Computed values

compound, symmetry, system, method, remark, result, lab value
C14H4S12, "P-1, triclinic", "(010) in-plane biaxial strain of +2.4%, no out-of-plane cell relaxation", rVV10, -, effective mass of electrons 2.84 m0, -
Pd6In2SnSb, "P-6m2, hexagonal", -, PET-OMat-S (machine-learned potential), -, volume per atom 19 Å³ per atom, -
Y4AlP5, "I4/m, tetragonal", -, PBEsol, -, ΔEf -1.3 eV/atom, -
LaPdGa2Si, "I4mm, tetragonal", -, BLYP, -, calculated bandgap 0.0 eV, -
NbRuIrCu, Pmmm, -, PBEsol, -, lowest zone-centre optic mode frequency (negative when imaginary) 130.6 cm-1, -
Cd3Mg2Te5, "R3m, rhombohedral", ε_biax = +2.4% in the (0001) plane, r2SCAN, -, calculated direct band gap 1.460 eV, "Cd0.6Mg0.4Te (alloy, F-43m): band gap 2.35 eV (film, 5 K)"
NaSrPbNbO6, "F-43m, cubic", -, BEEF-vdW, -, calculated bandgap 1.4 eV, -
ZrNi2Al5, "I4/mmm, tetragonal", -, r2SCAN, -, unit-cell edge length a 3.995 Å; cell length c 14.47 Å; mass per unit volume 4.939 g/cc; average distance from each atom to its closest neighbor 2.502 Å, a = 4.023 Å (tetragonal)
Ta5Mn4Ni, "P4/mmm, tetragonal", ε_biax = +2% in the (001) plane, r2SCAN, -, volume per atom 14 Å³ per atom, -
KYbBr3, "Pm-3m, cubic", ε_biax = +1.5% in the (111) plane, r2SCAN, doubtful: two programs disagree under PBEsol, E_strain 1.581 meV/atom, -
sulvanite-type copper vanadium selenide, -, Cmm2 symmetry before relaxation, r2SCAN, -, energy relative to the Imm2 phase -147.4 meV/atom, -
Au2Cu3NiSn2, "Amm2, orthorhombic", -, LDA, doubtful: it includes the strain energy of another functional's geometry, ΔEf 0.0 eV/atom, -